Y2AlGaO6 (R-3) by GW (G0W0 from PBEsol) → calculated Eg 6.98 eV
CdZnSSe (Pmm2) by DFT (r2SCAN) → calculated Eg 1.35 eV; vs measured: Cd0.5Zn0.5S0.5Se0.5 (wurtzite, P63mc): band gap 2.43 eV (film, 300 K, optical transmission)
ZrHf3CN3 (R3m) by DFT (r2SCAN) → calculated Eg 0.00 eV
Al4GaP3As2 (Imm2), (100) slab, 7.9 Å thick layer by HSE06@PBE → calculated Eg 2.04 eV